Simulation summary

At the MACE-MPA-0 (machine-learned potential) level, hcp Zn shows a volume of 15 Å³ per atom. When it is measured, the volume is 15.21 Å³/atom (diffraction).